First-principles data

Q: What does GW (G₀W₀@r2SCAN) give for KLi3O2 (Pn-3m)?
A: The calculated E_gap is 4.27 eV.

Q: What does TM give for YIrP2 (I-4m2) (on the lattice of YNiP2)?
A: The calculated E_gap is 0.00 eV.

Q: What does B1WC give for AlPS4 (I-4)?
A: The calculated E_gap is 3.51 eV.

Q: What does r2SCAN meta-GGA give for Pb3Sn2S2Se3 (R3m) (-1.5% biaxial strain in the (11-20) plane, other dimensions held) (remark: doubtful: the gap is so narrow that the bands may be crossed or inverted)?
A: The calculated E_gap is 0.04 eV.

Task: estimate the HSE06 hybrid DFT result for L12 Ni3Ge (Pm-3m) (-3% biaxial strain in the (111) plane).
Answer: calculated E_gap 0.00 eV

Q: What does HSE06 hybrid DFT give for ZnZrTa (Cmme)?
A: The calculated E_gap is 0.00 eV.

Q: What does HSE06 hybrid DFT give for TaZrMn4 (F-43m) (on the lattice of HfZrMn4)?
A: The calculated E_gap is 0.00 eV.

Task: estimate the r2SCAN+SOC result for Hf3ZrTa4N4 (I4mm).
Answer: calculated E_gap 0.00 eV

Q: What does PBEsol+SOC give for LaNi2P2 (I4/mmm) (at 5 GPa)?
A: The calculated E_gap is 0.00 eV.
When LaNi2P2 (I4/mmm) at ambient pressure is measured, the band gap is 0 eV (metallic, no gap).

Task: estimate the r2SCANh result for In3Ga2As5 (I-4m2).
Answer: calculated E_gap 0.67 eV

Q: What does HSE06 hybrid DFT give for Y2RuPtZn (Imm2)?
A: The calculated E_gap is 0.00 eV.

Task: estimate the HSE06 hybrid DFT result for Ti2N2S (I4/mmm) (on the lattice of Hf2N2S).
Answer: calculated E_gap 0.99 eV

Q: What does r2SCAN meta-GGA give for Sr2Pb4Sb3As (Cm)?
A: The calculated E_gap is 0.31 eV.

Task: estimate the DFT (PBEsol) result for InGaAl3As5 (Imm2).
Answer: calculated E_gap 0.89 eV

Task: estimate the HSE06 hybrid DFT result for Pd (Fm-3m) (+1.6% uniaxial strain along [111], other dimensions held).
Answer: calculated E_gap 0.00 eV
In experiments on unstrained Pd (Fm-3m), the band gap is 0 eV (a metal, no gap).

Task: estimate the evGW@r2SCAN result for KIrS2 (R3m).
Answer: calculated E_gap 2.31 eV

Task: estimate the r2SCAN meta-GGA result for ZrTa2W3 (P2/m).
Answer: calculated E_gap 0.00 eV

Q: What does TM give for GaAlNP (R3m) (-0.5% biaxial strain in the (0001) plane)?
A: The calculated E_gap is 0.00 eV.

Q: What does r2SCAN meta-GGA give for 3C-SiC (+0.75% shear strain between [110] and [001])?
A: The calculated E_gap is 1.68 eV.
When unstrained SiC (3C, F-43m) is measured, the band gap is 2.23 eV (300 K).

Task: estimate the MVS result for MgYScHfO6 (R3) (-1.2% biaxial strain in the (0001) plane).
Answer: calculated E_gap 5.44 eV

Q: What does HSEsol give for Ag2ICl (P4/mmm)?
A: The calculated E_gap is 1.37 eV.

Task: estimate the DFT (PBEsol) result for SnGeSiO6 (P312) (-3% biaxial strain in the (0001) plane).
Answer: calculated E_gap 2.64 eV

Task: estimate the DD-r2SCANH result for K2Na2OSe (P4mm) (+1.6% biaxial strain in the (100) plane, other dimensions held).
Answer: calculated E_gap 3.96 eV

Task: estimate the DFT-LDA result for Ba2CaB2Te2Se4 (P-1).
Answer: calculated E_gap 1.26 eV